{"formula": "cubic ordered CdTe0.75Se0.25(331)", "sg": "P-43m, no. 215", "xc": "r²SCAN+rVV10", "surface energy γ [J m-2]": 0.47}
{"formula": "VWMo", "sg": "P3m1", "case": "(21-31) surface", "xc": "r²SCAN", "surface energy γ [J m-2]": 3.67}
{"formula": "PdS2", "sg": "Pnnm", "xc": "r²SCAN", "calculated bandgap [eV]": 0.00, "measured": "PdS2 (Pbca): band gap 0.7 eV"}
{"formula": "tetragonal dilithium peroxide", "sg": "P42/mnm, no. 136", "xc": "r²SCAN", "V/N [Å3/atom]": 9.6, "measured": "Li2O2 (P63/mmc): volume 8.47 Å³/atom (diffraction)"}
{"formula": "tetragonal BiMgSbO6", "sg": "P42nm, no. 102", "case": "carriers: electrons", "xc": "PBEsol, with HSE06's band energies", "acoustic-phonon resistivity share ρac/ρ for electrons (nearest 5%) [%]": 0.00, "n-type density-of-states effective mass from HSE06 bands [mₑ]": 0.27}
{"formula": "CsBaSb", "sg": "P63/mmc", "case": "(0001) surface", "xc": "r²SCAN", "E_vac − E_VBM [eV]": 2.36}
{"formula": "rhombohedral Ca3N", "sg": "R-3c, no. 167", "xc": "r²SCAN", "crystallographic density Dx [g/cm³]": 2.12, "energy above the lowest-energy combination of other phases [meV per atom]": 139, "E_coh [eV per atom]": 3.29, "total DOS at the Fermi energy [per eV per atom]": 0.23}
{"formula": "cubic CsBaHfNbO6", "sg": "F-43m, no. 216", "xc": "r²SCAN", "remark": "without LO-TO splitting", "highest Γ-point phonon frequency [cm⁻¹]": 788}
{"formula": "orthorhombic BeMoTe", "sg": "Cmcm, no. 63", "xc": "r²SCAN", "modulus of rigidity [GPa]": 33, "Young modulus [GPa]": 80}
{"formula": "hexagonal YBeAl", "sg": "P-6m2, no. 187", "xc": "r²SCAN", "magnetic moment per atom [μB per atom]": 0.00}
{"formula": "rhombohedral Rb3Zn7TlSn6Sb10", "sg": "R3c, no. 161", "case": "temperature: 300", "xc": "r²SCAN", "c-axis κ_lat at 300 K from first-principles Boltzmann transport (r²SCAN) [W/(m·K)]": 0.40}
{"formula": "monoclinic NaCaTi2W2Co4GeAs5", "sg": "Pm, no. 6", "xc": "r²SCAN", "remark": "with spin-orbit coupling", "energy above the lowest-energy combination of other phases [meV per atom]": 123}